rVV10 gives ilmenite CoTiO3 a lattice parameter a of 5.096 Å and a unit cell dimension c of 13.991 Å. Experimentally, it has a = 5.066, c = 13.918 Å (ilmenite type, 298 K, X-ray diffraction).
vdW-DF3-opt2 gives EuZn2P2 [P-3m1] a longitudinal elastic wave velocity of 4.66 km/s, a vT of 2.67 km/s and a Debye temperature of 327 K.
revPBE+D3 gives AlV4S8 [F-43m] a cell volume per atom of 16.2 A^3/atom.
HSEsol gives Sr-åkermanite (Sr2MgSi2O7) [P-421m] a computed smallest direct gap of 6.60 eV.
optB88-vdW gives cubic SrF2 [Fm-3m] a longitudinal elastic wave velocity of 5.22 km/s, a vT of 2.82 km/s and a Debye temperature of 369 K. When it is measured, the longitudinal speed of sound is 5.21 km/s (fluorite, polycrystal), the transverse speed of sound is 2.856 km/s (fluorite, 295 K, Hill average of single-crystal constants, ultrasonic pulse) and the Debye temperature is 380 K.
rev-vdW-DF2 gives GaSb an elastic modulus C33 of 73.1 GPa, an elastic modulus C44 of 36.8 GPa and an elastic modulus C66 of 36.8 GPa. In the lab, GaSb (F-43m) shows a C44 of 43.24 GPa (single crystal, 293 K, ultrasonic).
vdW-DF2 predicts that Nd2Te3 [Pnma] has a lattice parameter a of 12.680 Å, a b-axis lattice constant of 4.553 Å and a unit cell dimension c of 12.542 Å. As measured, it has a = 12.186, b = 4.387, c = 11.869 Å (153 K, diffraction, on the paper's own axes).
PBE predicts that Ba2GaSe4 [P2_1/c] has a cell volume per atom of 31.6 A^3/atom.